First-principles data

Hg2Ga2SSe3, sheet | DFT (r2SCAN) (remark: doubtful) | workfunction: 6.22 eV
Mn₃TeO₆ [R3, No. 146] | LAK | magnetic moment: 0.51 Bohr magnetons per atom
NbW₃S₄Se₄ [Pm, No. 6] | r²SCAN+D3(BJ) | unit-cell parameter a: 5.663 angstrom | unit-cell parameter b: 3.276 angstrom | unit-cell parameter c: 12.66 angstrom | mass density: 7.696 g/cc | average nearest-neighbor distance ⟨dNN⟩: 2.450 angstrom | conventional unit cell angle β: 90.24 degrees
HfWTi₂O₈ [Cm, No. 8] | DFT (r2SCAN) | minimum distance from O to its nearest neighbors: 1.753 angstrom | distance from O to its farthest first-shell neighbor: 2.322 angstrom
WMo₄As₄P [Cm, No. 8], biaxially strained by +0.8% in the (001) plane | SCAN | density of states within about 0.2 eV of the Fermi energy: 0.387 states/eV per atom
In3GaP4 [P3m1], +2% uniaxial strain along [1-100] | HSE06@PBE | calculated band gap Eg: 0.96 eV [experimental value: In0.75Ga0.25P (P63mc): band gap = 1.6 eV (nanostructure, 10 K, photoluminescence assigned to band-to-band emission)]
PbO, two-dimensional (2D) nanosheet | DFT (LDA) | EA: 2.33 eV
NaCl-type MgTe | DFT-PBE | calculated band gap Eg: 0.44 eV [experimental value: MgTe (F-43m): band gap = 3.5 eV (quoted in the Experimental column of Table 1)]
Bi₂Te₃ [R-3m, No. 166], biaxially strained by -2.25% in the (0001) plane | PBE+D3(BJ) (remark: doubtful) | electron band mass: 0.09 m₀ [experimental value: unstrained Bi2Te3 (tetradymite, R-3m): electron mass = 0.58 m_e (density-of-states)]
SnGeTe2 [R3m], +2% biaxial strain in the (0001) plane | DFT-PBEsol | E_strained − E_unstrained: 5.407 meV per atom | mean biaxial stress (tension positive): 1.523 GPa
ZrWMo4N6 [P3m1] | DFT-PBEsol | density of states within about 0.4 eV of the Fermi energy: 0.414 states/eV per atom
Mn₅SbFe₂O₁₂ [Cm, No. 8] | PBE+U | max. atomic spin moment ms: 4.290 μB
ZrGeO4 [P4/nbm] | SevenNet-0 (machine-learned potential) (remark: without LO-TO splitting) | maximum zone-center phonon frequency (no LO-TO splitting): 759 cm^-1 [experimental value: ZrGeO4 (I41/a): highest zone-centre phonon = 802 cm⁻¹ (powder, Raman spectroscopy)]
GeMoS₂Se₂ [Cm, No. 8] | DFT-PBE (remark: doubtful: it includes the strain energy of another functional's geometry) | enthalpy of formation: -0.25 eV/atom
ordered Ga₀.₇₅Al₀.₂₅N [P-43m, No. 215] | hybrid DFT (HSE06) | calculated Eg^dir: 3.534 eV [experimental value: Ga0.75Al0.25N (alloy, P63mc): band gap = 3.95 eV (film, 106 nm, 300 K, spectroscopic ellipsometry)]
VNbC₂ [P-6, No. 174], using the TaNbC₂ cell parameters | DFT-PBE | density of states within about 0.4 eV of the Fermi energy: 0.678 states/eV per atom